DFT results

[GGA-PBEsol] BiAgCs₂Cl₆ (1 0 0) surface (I4/m), 7.5 Å film: theoretical smallest direct gap = 2.613 eV
[DFT-LDA] Hg₃CdS₂Te₂ (112̄0) surface (R3m), 4.4 Å film: theoretical smallest direct gap = 1.437 eV
[r2SCAN+D3(BJ)-ATM] SnAlO₃ (P3̄1m): theoretical smallest direct gap = 2.704 eV
[HSE06 hybrid DFT] Mg3Bi2 (R-3c), (0001) surface, 8.6 Å film: theoretical smallest direct gap = 1.288 eV
[HSE06 hybrid DFT] Y₃As₂Bi (101̄0) surface (P3̄m1), 7.2 Å film: theoretical smallest direct gap = 0.613 eV
[GGA-PBEsol] Tl₂HSBr (1 0 0) surface (P2₁/m), 18.0 Å film: theoretical smallest direct gap = 1.797 eV
[EV93] BiLuO₄ (P2/c): theoretical smallest direct gap = 0.880 eV
[HISS+SOC] Mg2Zn3Se2Te3 (R3m), (11-20) surface, 6.4 Å film: theoretical smallest direct gap = 2.953 eV
[HSE06 hybrid DFT] Bi₂ScS₄Cl (0 1 0) surface (C2/m), 5.9 Å film: theoretical smallest direct gap = 1.752 eV
[r2SCAN meta-GGA] Tl₂Se₃ (0 1 0) surface (C2/c), 6.3 Å film: theoretical smallest direct gap = 1.074 eV
[HSEsol+SOC] WTi₂CaO₈ (C2/m): theoretical smallest direct gap = 3.662 eV
[r2SCAN+D4] Zn₄CdS₄Se (1 0 0) surface (I4̄m2), 3.9 Å film: theoretical smallest direct gap = 2.789 eV
[r2SCAN+D3(BJ)] TiHfS₂Se₂ (P2/m), sheet, 1 layer: theoretical smallest direct gap = 0.262 eV
[HSE06 hybrid DFT] CdTl₂GeS₄ (0 0 1) surface (I4̄2m), 13.0 Å film: theoretical smallest direct gap = 0.617 eV
[HSE12s] Zn₃HgSTe₃ (112̄0) surface (P3m1), 8.5 Å film: theoretical smallest direct gap = 2.235 eV
[HSE06 hybrid DFT] TiSnO₃ (0 1 0) surface (P2₁/m), 3.7 Å film: theoretical smallest direct gap = 4.086 eV
[HSE06 hybrid DFT] PbGeI₄ (C2/m), sheet, 3 layers: theoretical smallest direct gap = 2.882 eV
[HSE12s] GaI2 (C2), (100) surface, 16.5 Å film: theoretical smallest direct gap = 3.351 eV
[HSEsol] Sn2GeSiO8 (Imm2), (010) surface, 9.7 Å film: theoretical smallest direct gap = 2.745 eV
[GGA-PBEsol] TiRb₂Cl₄Br₂ (1 0 0) surface (I4/mmm), 10.7 Å film: theoretical smallest direct gap = 1.836 eV
[HISS] AlGa₂BAs₄ (0 1 0) surface (Cm), 5.7 Å film: theoretical smallest direct gap = 0.906 eV
[r2SCAN meta-GGA] AgAlS2 (Pna21), (100) surface, 6.6 Å film: theoretical smallest direct gap = 2.532 eV [measured: bulk AgAlS2 (I-42d): band gap 3.19 eV (single crystal, 300 K, thermoreflectance)]
[HSE06 hybrid DFT] cubic Zr₂C (0 0 1) surface, 9.3 Å film (remark: doubtful): theoretical smallest direct gap = 0.290 eV
[HSEsol] K₃F₂Br (1 0 0) surface (Immm), 8.5 Å film: theoretical smallest direct gap = 4.917 eV